Calculated properties

AuRhO2 (P63/mmc), neutral Au interstitial, 32-atom cell, from the pure elements
functional: r²SCAN
defect formation energy: 6.10 eV

(100)-oriented tetragonal CeCu2Si2 surface (No. 139), 8.1 Å film
functional: r²SCAN+D3(BJ)+SOC
theoretical bandgap energy: 0.00 eV
experiment: bulk CeCu2Si2 (I4/mmm): band gap 0 eV (a metal, no gap)

hexagonal GaMgSc (No. 194)
functional: r²SCAN
theoretical bandgap energy: 0.00 eV

ScBi2S4Cl (C2/m)
functional: GGA-PBEsol
volume per atom: 22.3 Å3/atom